DFT results

Calculations on SrFe2P4O14 (P-1, No. 2) (moments aligned ferromagnetically) with r2SCAN meta-GGA yield a maximum site-projected spin moment of 3.989 μ_B. Calculations on NaCuSe (P4/nmm) with CHGNet 0.3.0 (machine-learned potential) (remark: without LO-TO splitting) yield an ω_max(Γ) of 144 cm-1. In the lab, unstrained La2IrIn8 (P4/mmm) shows a = 4.706, c = 12.312 Å (293 K, diffraction). Calculations on La2IrIn8 (P4/mmm, No. 123) ((001) plane strained biaxially by +2.4%) with r2SCAN meta-GGA yield an a-axis length of 4.845 Å, a lattice parameter c of 12.21 Å, a density of 8.042 g/cm³, a mean NN distance of 3.108 Å, a minimum first-shell distance around La of 3.318 Å and a longest La–X distance (X = first-shell neighbor) of 3.712 Å. Calculations on Hf6FeGa2 (P-62m, No. 189) with DFT-LDA (remark: doubtful: it includes the strain energy of another functional's geometry) yield a formation energy from the elements of -0.39 eV/atom. With DFT (PBE), we obtain for Mg8S7Se (P3m1) an a-axis length of 4.056 Å, a lattice parameter c of 26.40 Å, a density of 2.197 g/cm³, a mean NN distance of 2.471 Å, a minimum first-shell distance around Mg of 2.460 Å and a longest Mg–X distance (X = first-shell neighbor) of 2.595 Å. Calculations on HfW2TiO8 (P2/m, No. 10) with r2SCAN meta-GGA yield an a-axis length of 4.810 Å, a cell parameter along the b axis of 2.956 Å, a lattice parameter c of 9.629 Å, a density of 8.761 g/cm³, a mean NN distance of 1.988 Å and a β angle of the conventional unit cell of 91.41 degrees. With MACE-MPA-0+D3(BJ) (machine-learned potential), we obtain for PTaO4 (Cmmm) a Hill shear modulus of 84.84 GPa, a Young's modulus (Voigt–Reuss–Hill average) of 217.9 GPa, an isotropic Poisson ratio (VRH) of 0.284, a polycrystalline longitudinal sound velocity of 6.063 km/s, a shear sound speed (polycrystalline) of 3.330 km/s and an elastic Debye temperature θD of 513.3 K. Calculations on SiGeO4 (Cmmm) with DFT-LDA yield a mean atomic volume of 8.4 Å³/atom.